DFT results

Within rVV10, Ga4 S1 Se3 Te2 [R3m, #160] is found to have a volume of 24.2 Å³ per atom. Al4 Sb2 Sn1 Te1 [I-42m, #121] was studied in PBEsol0+SOC, where its volume equals 29.1 Å³ per atom. Within r2SCAN+rVV10, HgZn3STe3 [Amm2] is found to have a volume of 27.3 Å³ per atom. Within r2SCAN, ordered ZnS0.25Se0.75 [Cm, #8] (-1% biaxial strain in the (001) plane) is found to have a volume of 21.7 Å³ per atom. 2H-silver aluminate (+3% uniaxial strain along [0001]) was studied in PBEsol+D3(BJ), where its volume equals 10.9 Å³ per atom. Measurements on unstrained AgAlO2 (P63/mmc) find a volume of 11.09 Å³/atom (diffraction). CuAlSe2 [Pm] (at 0.5 GPa) was studied in rVV10, where its volume equals 21.6 Å³ per atom. Experiment gives CuAlSe2 (I-42d) at ambient pressure a volume of 21.54 Å³/atom (diffraction). As2 Be1 Mg1 P2 Pb2 [P1, #1] was studied in PBEsol, where its volume equals 24.4 Å³ per atom. Ga2 Mg3 O6 [R3m, #160] was studied in r2SCAN, where its volume equals 11.0 Å³ per atom. Within PBEsol, Al3 B2 N4 Sb1 [R3m, #160] is found to have a volume of 11.0 Å³ per atom. InHCl [I4/mmm] was studied in PET-OMAD-S (machine-learned potential) (remark: doubtful: it relaxed to a cell whose proportions differ from the given one's by over 8%), where its volume equals 25.0 Å³ per atom. Cs2Cd2SSe2 [C2/m] was studied in SevenNet-0+D3(BJ) (machine-learned potential), where its volume equals 33.4 Å³ per atom. Ge4 Mo1 Nb1 [C2/m, #12] was studied in HSE03, where its volume equals 15.5 Å³ per atom. Within PET-OMat-S (machine-learned potential), N3 Ta1 Ti2 [R32, #155] is found to have a volume of 10.2 Å³ per atom. Cd1 N2 Si1 [I-42d, #122] (+2.4% biaxial strain in the (001) plane) was studied in r2SCAN, where its volume equals 11.9 Å³ per atom. ordered Hg0.5Cd0.5Se [Pmc21, #26] was studied in PBEsol, where its volume equals 28.5 Å³ per atom. Co3 Fe1 Mn2 Si6 [C2/m, #12] was studied in PBEsol, where its volume equals 10.4 Å³ per atom.